Simulation summary

IrI3 (C2/m) | r²SCAN+rVV10 | calculated energy band gap: 1.4 eV; vs expt.: band gap = 1.49 eV (powder, 295 K, diffuse reflectance)
LaYO$_2$ (lanthanum yttrium oxide), (11-20) film, ca. 13 Å thick, in the ordered crystal's own setting, outermost La sites occupied by Sc | HSE12+SOC | calculated energy band gap: 0.0 eV
SiS$_2$ (#137) | HSE06+D3(BJ) | calculated energy band gap: 2.6 eV
Sc$_6$GeTe$_5$ (#12) | DFT (r2SCAN) | calculated energy band gap: 0.0 eV
ordered Sc$_{0.4}$In$_{0.2}$Al$_{0.4}$N(0 1 0) (#44), 6.6 Å thick film | r²SCAN+D3(BJ)-ATM | calculated energy band gap: 2.0 eV
TaPt2Si3 (Pmc21), (110) surface, 10.0 Å film | HISS | calculated energy band gap: 0.0 eV
Co-Zn compound Co$_3$Zn (#166), (10$\bar{1}$0) slab, 5.8 Å thick film | HSEsol | calculated energy band gap: 0.0 eV
Te2SeO7 (Pmn21) | HSE06+D3(BJ) | calculated energy band gap: 4.5 eV